K2GeF6 (P-3m1): theory against experiment

Formation energy. Calculations give -2.734 eV/atom with SevenNet-0 (machine-learned potential), -2.972 eV/atom with LDA, -2.737 eV/atom with GGA-PBE, -3.057 eV/atom with PET-MAD-S 1.6+D3(BJ) (machine-learned potential), -3.05 eV/atom with r2SCAN+rVV10, -2.869 eV/atom with HSE, -2.782 eV/atom with GGA-PBEsol, -3.023 eV/atom with PET-MAD-S 1.6 (machine-learned potential), -3.001 eV/atom with r²SCAN, -3.07 eV/atom with r2SCAN0 and -2.94 eV/atom with HSE06+D3. In the lab it is -2603 kJ/mol, or -2.998 eV per atom (formation enthalpy, at 298 K, by solution calorimetry).

Lattice constant a. Calculations give 5.629 Å with GGA-PBEsol and 5.61 Å with r²SCAN. Experiment gives 5.62 Å (Debye-Scherrer X-ray powder diffraction) and 5.63 Å (J1_13 type).

Density. Calculations give 3.45 g/cm³ with GGA-PBEsol, 3.18 g/cm³ with GGA-PBE, 3.61 g/cm³ with r2SCAN+rVV10, 3.32 g/cm³ with HSE, 3.5 g/cm³ with r²SCAN, 3.54 g/cm³ with r2SCAN0 and 3.52 g/cm³ with HSE06+D3. Measurements give 3.32 g/cm³.

Highest zone-center phonon (calculated without LO-TO splitting). Calculations give 611 cm⁻¹ with r²SCAN, 563 cm⁻¹ with MACE-MPA-0 (machine-learned potential), 582.1 cm⁻¹ with GGA-PBEsol and 617 cm⁻¹ with r2SCAN+rVV10. Experiment gives 630 cm⁻¹ (powder, Raman).

Lattice constant c. Calculations give 4.614 Å with r²SCAN and 4.645 Å with GGA-PBEsol. Measurements give 4.65 Å (X-ray diffraction) and 4.66 Å (J1_13 type).

Volume. Calculations give 13.97 Å³/atom with r²SCAN, 13.54 Å³/atom with r2SCAN+rVV10, 14.16 Å³/atom with GGA-PBEsol, 15.17 Å³/atom with SevenNet-0 (machine-learned potential), 13.67 Å³/atom with r2SCAN+D3(BJ), 14.26 Å³/atom with PET-OMAD-S (machine-learned potential), 13.89 Å³/atom with HSE06+D3, 14.42 Å³/atom with MACE-MPA-0+D3(BJ) (machine-learned potential), 13.79 Å³/atom with r2SCAN0, 14.71 Å³/atom with HSE, 12.78 Å³/atom with LDA, 15.35 Å³/atom with GGA-PBE, 14.64 Å³/atom with vdW-DF-cx and 13.92 Å³/atom with PET-MAD-S 1.6 (machine-learned potential). In the lab it is 14.13 Å³/atom (diffraction).